Simulation summary

Formula & Space group & System & Method & Remark & Result & expt. \\
\hline
rhombohedral BaTiO$_3$ & - & biaxially strained by +2% in the (10-10) plane & DFT-r2SCAN & - & lattice constant c 7.122 Å; density ρ 5.791 g cm⁻³; mean nearest-neighbor separation 2.057 Å; min. Ba–1NN distance 2.784 Å; longest center-to-vertex distance in the Ba coordination polyhedron 3.052 Å; strain perpendicular to the (10-10) plane -1.035 % & unstrained BaTiO3 (R3m): a = 5.654, c = 6.954 Å (diffraction); unstrained BaTiO3 (tetragonal, P4mm): density 6.02 g/cm³ (calculated from crystal structure) \\
VNO5 & P4/nmm & - & HSE06+D3 & doubtful: two programs disagree under rVV10 & lattice constant c 4.336 Å & - \\
SnPS$_3$ & No. 148 & -2% [11-20] uniaxial strain & r2SCAN+rVV10 & - & lattice constant c 19.20 Å; density ρ 3.388 g cm⁻³; mean nearest-neighbor separation 2.189 Å; min. P–1NN distance 2.017 Å; longest center-to-vertex distance in the P coordination polyhedron 2.212 Å; average transverse strain 1.115 % & unstrained SnPS3 (monoclinic, first modification): density 3.54 g/cm³ \\
BSi$_2$P & No. 122 & +2.4% [100] uniaxial strain & DFT-r2SCAN & - & lattice constant c 9.805 Å; density ρ 2.646 g cm⁻³; mean nearest-neighbor separation 2.092 Å; min. Si–1NN distance 2.022 Å; longest center-to-vertex distance in the Si coordination polyhedron 2.024 Å; average transverse strain -0.522 % & - \\
Cs$_2$CaCl$_2$I$_2$ & No. 139 & +1.5% [100] uniaxial strain & DFT-r2SCAN & - & lattice constant c 19.12 Å; density ρ 3.603 g cm⁻³; mean nearest-neighbor separation 3.134 Å; min. Cs–1NN distance 3.717 Å; longest center-to-vertex distance in the Cs coordination polyhedron 3.946 Å; average transverse strain -0.324 % & - \\
ordered In$_{0.25}$Ga$_{0.75}$N & No. 115 & +0.75% [100] uniaxial strain & DFT-r2SCAN & - & lattice constant c 9.275 Å; density ρ 6.340 g cm⁻³; mean nearest-neighbor separation 1.986 Å; min. N–1NN distance 1.961 Å; longest center-to-vertex distance in the N coordination polyhedron 2.137 Å; average transverse strain -0.200 % & - \\
AuPt & No. 59 & - & DFT-r2SCAN & doubtful: two programs disagree under PBEsol & lattice constant c 5.872 Å & - \\
La$_2$CrMoO$_8$ & No. 5 & +2% [001] uniaxial strain & DFT-PBEsol & - & lattice constant c 5.195 Å; density ρ 5.731 g cm⁻³; mean nearest-neighbor separation 1.891 Å; min. Mo–1NN distance 1.780 Å; longest center-to-vertex distance in the Mo coordination polyhedron 1.794 Å; average transverse strain -0.564 % & - \\